Compound; Symmetry; Method; Remark; Result; experiment
hexagonal barium monoferrite; P6_3, hexagonal; r²SCAN; -; "largest atomic magnetic moment 3.50 μB; volume magnetization μ0M 0.00 T; magnetic energy difference ΔE = E_other − EFM (lowest-energy other order) -443 meV per magnetic atom"; BaFe2O4 (gamma, stuffed tridymite, orthorhombic Cmc2_1, Cmc21): ordered moment = 3.74 μB (for Fe, 300 K, neutron powder diffraction)
Y2CoMn3O8; Pm; r²SCAN; -; "largest atomic magnetic moment 3.89 μB; volume magnetization μ0M 0.00 T; magnetic energy difference ΔE = E_other − EFM (lowest-energy other order) -57.3 meV per magnetic atom"; -
YMo2Mn; P-1; r²SCAN; the magnetic order is undecided; "largest atomic magnetic moment 4.06 μB; volume magnetization μ0M 0.06 T; magnitude of the spin polarization at the Fermi level 2 %; magnetic energy difference ΔE = E_other − EFM (lowest-energy other order) -195 meV per magnetic atom"; -
triclinic trititanium pentaoxide; P-1, triclinic; r2SCAN+U; -; "largest atomic magnetic moment 0.64 μB; volume magnetization μ0M 0.13 T; magnetic energy difference ΔE = E_other − EFM (lowest-energy other order) -10 meV per magnetic atom"; -
trigonal Ge1 Li2 Mn3 O6; P31m, trigonal; r2SCAN+U; -; "largest atomic magnetic moment 3.95 μB; volume magnetization μ0M 0.00 T; magnetic energy difference ΔE = E_other − EFM (lowest-energy other order) -118 meV per magnetic atom"; -
monoclinic F4 In1 Ti1; C2/c, monoclinic; r2SCAN+U; the magnetic order is undecided; "largest atomic magnetic moment 0.72 μB; volume magnetization μ0M 0.13 T; magnetic energy difference ΔE = E_other − EFM (lowest-energy other order) 0.0 meV per magnetic atom"; -
Mg4Co8Si16O39(CN)F9; P1; r2SCAN+U+rVV10; the magnetic order is undecided; "largest atomic magnetic moment 2.63 μB; volume magnetization μ0M 0.26 T; magnetic energy difference ΔE = E_other − EFM (lowest-energy other order) 0.0 meV per magnetic atom"; -
cubic La2 O9 Tc3; I23, cubic; HSE; -; "largest atomic magnetic moment 1.29 μB; volume magnetization μ0M 0.00 T; magnetic energy difference ΔE = E_other − EFM (lowest-energy other order) -208 meV per magnetic atom"; -
SrLaFe4Si4; P4/mmm; r²SCAN; -; "largest atomic magnetic moment 2.40 μB; volume magnetization μ0M 0.00 T; magnitude of the spin polarization at the Fermi level 0.00 %; magnetic energy difference ΔE = E_other − EFM (lowest-energy other order) -20 meV per magnetic atom"; -
monoclinic Fe2 P4 Pd1 Ru1; P2_1/m, monoclinic; r2SCAN+rVV10; -; "largest atomic magnetic moment 1.18 μB; volume magnetization μ0M 0.00 T; magnitude of the spin polarization at the Fermi level 2 %; magnetic energy difference ΔE = E_other − EFM (lowest-energy other order) -61 meV per magnetic atom"; -
monoclinic Gd2 Ge1 O5; P2_1/c, monoclinic; r²SCAN; the magnetic order is undecided; "largest atomic magnetic moment 6.86 μB; volume magnetization μ0M 0.00 T; magnetic energy difference ΔE = E_other − EFM (lowest-energy other order) -2 meV per magnetic atom"; -
monoclinic La2 Ni2 Te5; C2, monoclinic; r2SCAN+rVV10; the magnetic order is undecided; "largest atomic magnetic moment 0.37 μB; volume magnetization μ0M 0.00 T; magnitude of the spin polarization at the Fermi level 0.00 %; magnetic energy difference ΔE = E_other − EFM (lowest-energy other order) -2 meV per magnetic atom"; -